We ran r2SCAN+U+rVV10 on LiFe2I2Br6 (P-1) and found that its largest spin moment within a sphere is 3.84 μB. We ran r2SCAN on Ti$_{5}$Y (P-62m) and found that its largest spin moment within a sphere is 0.76 μB, its mean spin splitting in the top 1 eV of filled states is 0.020 eV and its mean spin splitting in the bottom 1 eV of empty states is 0.023 eV. When Sc$_{2}$YZr (C2/m) is calculated with r2SCAN, the largest spin moment within a sphere is 0.19 μB. We ran r2SCAN on Al$_{3}$C$_{3}$Cr$_{4}$Y$_{2}$ (C2/c) and found that its largest spin moment within a sphere is 1.54 μB and its best other order less best altermagnet is -25 meV per magnetic atom. We ran r2SCAN on NbSc$_{14}$Zr (Amm2) and found that its largest spin moment within a sphere is 0.62 μB. When Fe$_{2}$MgMn$_{2}$O$_{16}$P$_{4}$ (Pm) is calculated with r2SCAN+U, the largest spin moment within a sphere is 4.04 μB. We ran r2SCAN on FeMg$_{5}$Rh$_{6}$ (Immm) and found that its largest spin moment within a sphere is 3.45 μB. When La4Co3C5 (C2/m) is calculated with r2SCAN, the largest spin moment within a sphere is 1.38 μB. When MnNb$_{4}$Ru$_{3}$ (P4/mmm) is calculated with r2SCAN, the largest spin moment within a sphere is 0.41 μB. When BaFMnP (P4/nmm) is calculated with r2SCAN, the largest spin moment within a sphere is 3.85 μB. When Ca$_{2}$MnO$_{6}$Ta (P-1) is calculated with r2SCAN+U, the largest spin moment within a sphere is 3.29 μB. When FeHLi$_{2}$O$_{8}$P$_{2}$ (P2$_{1}$) is calculated with r2SCAN+U, the largest spin moment within a sphere is 4.05 μB, the mean spin splitting in the top 1 eV of filled states is 0.015 eV, the mean spin splitting in the bottom 1 eV of empty states is 0.004 eV and the best other order less best altermagnet is 2.5 meV per magnetic atom. We ran r2SCAN+U on Sr2MnTiO6 (P4/mmm) and found that its largest spin moment within a sphere is 2.53 μB. We ran r2SCAN+U on infinite-layer FeO$_{2}$Sr (P4/mmm) and found that its largest spin moment within a sphere is 3.38 μB. In experiments on it, the ordered moment is 3.6 μB (for Fe, 10 K, neutron powder diffraction). We ran r2SCAN+U on Ca$_{2}$MoO$_{6}$Ta (C2/m) and found that its largest spin moment within a sphere is 1.68 μB. We ran r2SCAN+U on NiO$_{8}$Pb$_{2}$Pu (Cmmm) and found that its largest spin moment within a sphere is 2.11 μB. When FeIr$_{5}$Nb$_{2}$ (Amm2) is calculated with r2SCAN, the largest spin moment within a sphere is 2.83 μB. When Y12Co5Bi (Immm) is calculated with r2SCAN, the largest spin moment within a sphere is 1.52 μB. When FeIr$_{5}$ (Cmmm) is calculated with r2SCAN, the largest spin moment within a sphere is 3.19 μB. We ran r2SCAN on MnRh$_{2}$Si (P4/mmm) and found that its largest spin moment within a sphere is 4.06 μB. We ran r2SCAN on Al$_{6}$Mn$_{6}$Ti (Imm2) and found that its largest spin moment within a sphere is 2.96 μB and its best other order less best altermagnet is -58 meV per magnetic atom. We ran r2SCAN+U on BaZnMn2F8 (P2/m) and found that its largest spin moment within a sphere is 4.22 μB. We ran r2SCAN+U+rVV10 on CsCuCl$_{3}$ (cesium trichlorocuprate(II)) (C2/c) and found that its largest spin moment within a sphere is 0.60 μB and its best other order less best altermagnet is -9.1 meV per magnetic atom. In experiments on CsCuCl3 (phase not stated), the ordered moment is 0.58 μB (for Cu, 4.2 K, neutron diffraction). We ran r2SCAN on RhAs2O6 (C2/m) and found that its largest spin moment within a sphere is 0.71 μB. We ran r2SCAN on MnMoN$_{2}$ (Pbcm) and found that its largest spin moment within a sphere is 3.81 μB and its best other order less best altermagnet is -224 meV per magnetic atom. When Al$_{3}$CoSc$_{8}$ (P6$_{3}$mc) is calculated with r2SCAN, the largest spin moment within a sphere is 0.78 μB and the best other order less best altermagnet is -4.8 meV per magnetic atom. We ran r2SCAN on AgSO$_{4}$ (silver(II) sulfate) (P-1) and found that its largest spin moment within a sphere is 0.44 μB. When messelite (Ca$_{2}$Fe(PO$_{4}$)$_{2}$·2H$_{2}$O) is calculated with r2SCAN+U, the largest spin moment within a sphere is 3.52 μB. We ran r2SCAN on S$_{4}$TiZr$_{2}$ (C2/m) and found that its largest spin moment within a sphere is 0.84 μB. We ran r2SCAN on Mg$_{4}$MnN$_{4}$ (P-1) and found that its largest spin moment within a sphere is 2.25 μB. We ran r2SCAN+rVV10 on Mg$_{2}$Rb$_{3}$Se$_{6}$U (C2/m) and found that its largest spin moment within a sphere is 1.36 μB. When FeIrAl2 (P4/mmm) is calculated with r2SCAN, the largest spin moment within a sphere is 2.13 μB.